Simulation summary

chalcostibite CuS2Sb, -0.8% biaxial strain in the (001) plane / HSE / calculated bandgap energy 1.75 eV [lab value: CuS2Sb (Pnma): optical gap 1.4 eV (taken as an indirect edge, at an unstated temperature, by diffuse reflectance, on a powder)]
BiO10TaV2 in Amm2, #38, on the lattice of TaNbV2O10 / r²SCAN / calculated bandgap energy 1.68 eV
ordered AgAlS0.5Te0.5Se in C2, #5, +0.5% biaxial strain in the (001) plane / HSE / calculated min. direct gap 2.300 eV
BiF8HgSb in Cm, #8 / PET-MAD-S 1.6 (machine-learned potential) / frequency of the highest optical mode at Γ in the computed cell 552.5 1/cm